| Crystal | Symmetry | System | Functional | Computed minimum vertical band gap [eV] | lab value |
|---|---|---|---|---|---|
| YScGa₄N₆ | #8 | - | HSE06 | 3.793 | - |
| AlB₃N₄ | #215 | - | TPSS | 3.616 | - |
| Ba2ZrS4 | I4/mmm | - | HSE06@PBE | 1.763 | - |
| WTeO₆ | #14 | - | r2SCAN | 2.288 | - |
| KSbS₂ | #15 | [001], [010] shear strain component = +3.38% | PBE | 1.681 | unstrained KSbS2 (C2/c): band gap = 1.67 eV (polycrystal, 300 K, database entry flagged as not calculated) |
| Ga2AlN3 | P3m1 | at 6 GPa | HSE06@PBE | 3.681 | Ga2AlN3 (alloy, P63mc): band gap = 4.09 eV (film, photoluminescence peak) |
| 2H-WSSe | - | - | r2SCAN+rVV10 | 1.774 | WSSe (alloy, P63/mmc): optical gap = 1.77 eV (1 layer, micro-photoluminescence peak) |
| PbAl₂HfO₆ | #123 | under 6 GPa | mBJ | 3.956 | - |
| ordered MoS₁.₅Te₀.₅ | - | 2D form, biaxial strain ε∥ = +3% | WC | 1.191 | - |
| C | Ia-3 | - | HSE06 | 3.499 | C (diamond, Fd-3m): smallest direct gap = 7.4 eV (298 K) |
| Ga₂AlAs₃ | #156 | - | HSE06@PBE | 1.532 | - |
| PtSe₂ (platinum diselenide) | - | 2D form, biaxial strain ε∥ = -1% | PBE | 1.546 | - |
| KMnBi | P4/nmm | - | PBE | 0.565 | - |
| LiBiTi₂O₆ | #25 | uniaxial strain ε = +2.4% along [100] | HSE03 | 4.377 | - |
| ZrO2 | P42/nmc | -2.4% biaxial strain in the (001) plane | r2SCAN | 4.936 | ZrO2 (tetragonal, P42/nmc): smallest direct gap = 5.87 eV (film, nanostructure, 5 nm layers in Al2O3 nanolaminate, Al2O3 absorption subtracted, optical transmission and reflection) |
| ordered Zr₀.₅Hf₀.₅O₂ | #123 | under 10 GPa | PBEsol | 3.424 | - |